DFT results

MgPd$_{4}$ in I4/m, no. 87 by DFT-r2SCAN -> mean atomic volume 15 Å3/atom
Sr$_{2}$PdO$_{4}$ in I4/mmm, no. 139 by DFT-r2SCAN -> mean atomic volume 14 Å3/atom
AcGaO$_{3}$ in Pm$\bar{3}$m, no. 221 by DFT-r2SCAN -> mean atomic volume 12 Å3/atom
Lu$_{2}$Y in R$\bar{3}$m, no. 166 by DFT-r2SCAN -> mean atomic volume 31 Å3/atom
KPrSiSe$_{4}$ in P2$_{1}$, no. 4 by DFT-r2SCAN -> mean atomic volume 29 Å3/atom
In$_{3}$GaO$_{6}$ in R$\bar{3}$, no. 148 by DFT-HSE06 -> mean atomic volume 12 Å3/atom
MnP-type MoAs in Pnma, no. 62 by DFT-r2SCAN -> mean atomic volume 16 Å3/atom
Ta4CoC2 in P63/mmc by DFT-r2SCAN -> mean atomic volume 14 Å3/atom
La$_{4}$Te$_{3}$S in R$\bar{3}$m, no. 166 by DFT (LDA) -> mean atomic volume 30 Å3/atom
NiMnV4O12 in C2 by r²SCAN+U -> mean atomic volume 14 Å3/atom
TaO in Pm$\bar{3}$m, no. 221 by DFT-PBEsol -> mean atomic volume 12 Å3/atom [observed: TaO (Fm-3m): volume = 10.50 Å³/atom (diffraction)]
Mg$_{3}$WO$_{6}$ in P2$_{1}$/c, no. 14 by DFT-r2SCAN -> mean atomic volume 10 Å3/atom